Computed values

| Formula | Symmetry | Functional | Average volume per atom [Å^3/atom] | measured |
|---|---|---|---|---|
| Cs2H4AsPO8 | Pm | DFT (PBE) | 16 | - |
| BaSrCl$_4$ | #123 | PET-OMAD-S (machine-learned potential) | 30 | - |
| 1T-SnSe2 | P-3m1 | PBE+D3 | 27 | volume 25.64 Å³/atom (diffraction) |
| Ge3SnSi2N8 | Pm | DFT (r2SCAN) | 12 | - |
| AgBi$_2$S$_3$Br | #11 | DFT (PBEsol) | 23 | - |
| Mg3P2 | P-3m1 | PET-OMAD-S (machine-learned potential) | 19 | Mg3P2 (Pn-3m): volume 20.75 Å³/atom (diffraction) |
| Hf$_2$TiC$_3$ | #65 | PET-MAD-S 1.6 (machine-learned potential) | 12 | - |
| Y$_2$BiO$_2$ | #139 | DFT (PBEsol) | 20 | - |
| WMoO$_6$ | #38 | DFT (LDA) | 12 | - |
| IrPt$_2$NiSi$_4$ | #6 | PET-OMat-S (machine-learned potential) | 14 | - |
| full-Heusler LiPd$_2$Ge | - | PET-MAD-S 1.6 (machine-learned potential) | 14 | - |
| 6H-ZnS | - | DFT (LDA) | 19 | ZnS (4-layer polytype, P63mc): volume 19.81 Å³/atom (diffraction) |